Computed values

## La₂YAl₃O₉ (space group No. 164), uniaxially strained by +0.8% along [112̄0]
SevenNet-l3i5 (machine-learned potential) results
energy relative to the unstrained cell: 0.652 meV/atom
uniaxial stress, positive in tension: 2.403 GPa

## Mg₃CdZn₂O₆ (space group No. 156)
MACE-MPA-0 (machine-learned potential) results
bulk modulus: 111 GPa

## BiTeCl, sheet
GGA-PBE results
remark: doubtful
electron affinity: 4.0 eV

## beta-gallium oxide (space group No. 12), strained +3.38% in shear between [001] and [010]
PET-OMat-S (machine-learned potential) results
energy relative to the unstrained cell: 1.617 meV/atom
shear stress: 1.343 GPa

## CuInAl (space group Amm2), +1% uniaxial strain along [100]
GGA-PBE results
density of states within about 0.4 eV of the Fermi level: 0.346 states/eV per atom
energy relative to the unstrained cell: 0.497 meV/atom
uniaxial stress, positive in tension: 0.870 GPa

## KNaPbN2 (space group P-4m2), +1.5% uniaxial strain along [110]
rSCAN results
theoretical band gap: 0.0 eV

## Ba₂LaTaO₆ (space group No. 12), biaxial ε∥ = -2%, (001) plane
PW91 results
theoretical band gap: 3.5 eV

## Cd₃ZnS₄ (space group No. 8), uniaxially strained by +2.4% along [100]
MACE-MPA-0 (machine-learned potential) results
volume: 25 Å³ per atom

## TaNb₃O₈ (space group No. 47), biaxial ε∥ = +0.5%, (001) plane
MACE-MPA-0 (machine-learned potential) results
energy relative to the unstrained cell: 0.790 meV/atom
mean in-plane stress, positive in tension: 2.037 GPa

## Li₆NbAsO₈ (space group No. 3)
GGA-PBEsol results
mean electron effective mass: 1.39 electron masses

## Co₂PdFe (space group No. 11)
MACE-MPA-0 (machine-learned potential) results
volume: 13 Å³ per atom

## perovskite SrTaNO2 (space group I4/mcm), +4.5% biaxial strain in the (100) plane
GGA-PBEsol results
volume: 14 Å³ per atom

## GeZnSSe (space group P-6m2)
HSEsol results
remark: doubtful: the step to a band edge, which was taken from another method's bands, may not hold here
theoretical smallest direct gap: 0.986 eV

## BaCaNb2O6 (space group P4/mmm), +1.8% shear strain between [001] and [110]
r²SCAN results
density of states within about 0.2 eV of the Fermi level: 0.243 states/eV per atom
energy relative to the unstrained cell: 0.829 meV/atom
shear stress: 1.112 GPa

## Zn₂SSe (space group No. 156)
r²SCAN results
volume: 21 Å³ per atom

## TiGeSi (space group No. 22), biaxial ε∥ = +1%, (001) plane
DFT-LDA results
density of states within about 0.2 eV of the Fermi level: 0.357 states/eV per atom

## Na₂CuBiF₆ (space group No. 123)
GGA-PBEsol results
density: 4.115 g/cm³
mean distance to the nearest neighbour: 2.284 Å
lattice constant a: 4.394 Å
lattice constant c: 9.038 Å
mean distance from the Na site to its 4 nearest neighbours: 2.578 Å

## Al₃B₅N₈ (space group No. 8), uniaxially strained by -2% along [100]
r²SCAN results
theoretical smallest direct gap: 3.685 eV

## K₃Cl₂I (space group No. 187), at 6 GPa
GGA-PBE results
hole mass (harmonic mean over directions): 0.756 m_e

## CaF2-type platinum dialuminide
DFT-LDA results
density of states within about 0.2 eV of the Fermi level: 0.388 states/eV per atom
mean Fermi velocity: 9.995 10⁵ m/s
shear modulus (Hill average): 38.81 GPa
Young's modulus (Hill average): 106.2 GPa
elastic constant C11: 178.7 GPa
elastic constant C12: 111.3 GPa

## GeSi₃ (space group No. 115), under biaxial strain of +3.6% in the (100) plane, other dimensions fixed
Tersoff (force field) results
lowest optical phonon at the zone centre (negative if imaginary): 207.9 cm⁻¹

## MgGa₂GeN₄ (space group No. 82), biaxial ε∥ = +1.5%, (001) plane
HSE06@PBE results
theoretical band gap: 3.2 eV

## CoBr2, sheet
GGA-PBEsol results
density of states within about 0.2 eV of the Fermi level: 1.690 states/eV per atom
spin polarisation near the Fermi level: -95.49 %
largest spin moment on one atom: 2.429 μB

## TiSiC₂ (space group No. 186)
PET-MAD-S 1.6 (machine-learned potential) results
formation energy: -0.2 eV per atom

## Pr₂O₃ (praseodymium(III) oxide) (space group No. 164)
MACE-MPA-0 (machine-learned potential) results
volume: 16 Å³ per atom
experiment: Pr2O3 (P321): volume = 15.40 Å³/atom (diffraction)

## Sn₂CGe (space group No. 115)
r²SCAN results
formation energy: 0.6 eV per atom

## Ba₄Zr₃SnO₁₂ (space group No. 123), biaxial ε∥ = +2%, (001) plane
r²SCAN results
theoretical smallest direct gap: 3.569 eV

## MgGeO₃ (magnesium metagermanate) (space group No. 12)
GGA-PBE results
lattice constant a: 12.88 Å
lattice constant b: 3.067 Å
lattice constant c: 5.845 Å
density: 4.257 g/cm³
mean distance to the nearest neighbour: 1.820 Å
β of the conventional cell: 101.6 °
experiment: MgGeO3 (ilmenite, R-3): density = 4.97 g/cm³

## cubic perovskite YAlO3 (space group Pm-3m), at 15 GPa
MACE-MPA-0+D3(BJ) (machine-learned potential) results
volume: 9 Å³ per atom
experiment: YAlO3 (P63/mmc) at ambient pressure: volume = 12.34 Å³/atom (diffraction)

## ScNiBi (space group F-43m), on the lattice of ScNiSb
r²SCAN results
largest spin moment on one atom: 0.000 μB
Poisson's ratio (Hill average): 0.268
longitudinal speed of sound in a polycrystal: 4.980 km/s
transverse speed of sound in a polycrystal: 2.805 km/s
elastic Debye temperature: 350.1 K

## Al₂AsN (space group No. 123), uniaxially strained by -4.5% along [100]
PET-MAD-S 1.6 (machine-learned potential) results
volume: 13 Å³ per atom

## L12 MnNi₃ (space group No. 221)
r2SCAN+rVV10 results
density of states within about 0.2 eV of the Fermi level: 0.484 states/eV per atom
mean Fermi velocity: 4.189 10⁵ m/s
spin polarisation near the Fermi level: -34.20 %
largest spin moment on one atom: 3.637 μB
experiment: ordered moment = 3.5 μB (for Mn, neutron diffraction)